Task: estimate the DFT-HSE06 result for UAs2 (Pnma) (+3.6% biaxial strain in the (100) plane).
Answer: calculated band-gap energy 0.00 eV
Experiment gives unstrained UAs2 (P4/nmm) a band gap of 0 eV (a metal, no gap).

Task: estimate the DFT-PBEsol result for diamond-cubic Ge (Fd-3m).
Answer: Poisson's ratio (Voigt–Reuss–Hill average) 0.212, Vickers hardness H_V from an empirical formula 7.249 GPa, v_L (polycrystal) 4.987 km s⁻¹, polycrystalline shear wave velocity 3.015 km s⁻¹ and Θ_D (elastic) 349.7 K
As measured, it has a Poisson's ratio of 0.27 (diamond, 300 K), a Vickers hardness of 8 GPa, a longitudinal speed of sound of 5.32 km/s, a transverse speed of sound of 3.2 km/s (cubic) and a Debye temperature of 374 K (diamond, 300 K).

Task: estimate the DFT-PBEsol result for SrHfGe2O6 (F-43m) (on the lattice of SrHfPb2O6) (remark: doubtful).
Answer: electron effective mass m* 0.41 m₀

Task: estimate the DFT-HSE06 result for MgHfPd2 (Fm-3m, cubic).
Answer: bulk modulus K 135 GPa

Q: What does DFT-PBEsol give for Ga4Bi3N (Pm-3m, cubic)?
A: The lowest optical phonon frequency at Γ (imaginary shown as negative) is -279.8 cm-1.

Task: estimate the DFT-r2SCAN result for SrTaNO2 (Pmc2_1, orthorhombic) (uniaxially strained by +1% along [010]).
Answer: photon energy at which the absorption coefficient reaches 10 μm⁻¹ 3.157 eV, 589 nm reflectivity 21.81 %, real refractive index (589 nm) 2.734, extinction coefficient at 589 nm 0.208, real refractive index (193 nm) 1.938 and extinction coefficient at 193 nm 1.340

Q: What does DFT-PBEsol give for LaIrPtSi2 (P4/nmm, tetragonal)?
A: The lowest optical phonon frequency at Γ (imaginary shown as negative) is 75.85 cm-1.

Q: What does PBEsol+SOC give for YbNiIn2 (Cmcm, orthorhombic)?
A: The density of electronic states g(E) within roughly 0.2 eV on either side of the Fermi level is 0.446 states/eV per atom.

Task: estimate the DFT-PBEsol result for EuPtGe3 (I4mm, tetragonal) (cell parameters taken from EuCoGe3).
Answer: nearest-neighbor distance averaged over all atoms 2.527 Å and ⟨d⟩ from the Pt site to its 5 NNs 2.394 Å

Task: estimate the PET-OMat-S (machine-learned potential) result for TiCo2Si6 (P-3m1).
Answer: C44 99.45 GPa, Poisson's ratio (Voigt–Reuss–Hill average) 0.304, v_L (polycrystal) 7.164 km s⁻¹, polycrystalline shear wave velocity 3.803 km s⁻¹ and Θ_D (elastic) 523.2 K

Task: estimate the DFT-r2SCAN result for Pd5CuAg4 (P4/mmm, tetragonal) (cell parameters taken from Pd5CuIn4).
Answer: nearest-neighbor distance averaged over all atoms 2.771 Å and average first-shell bond length around the Ag site 2.923 Å

Task: estimate the DFT-r2SCAN result for TiSnPt2S8 (C2/m, monoclinic) (uniaxially strained by -0.8% along [001]).
Answer: average volume per atom 21.0 A^3/atom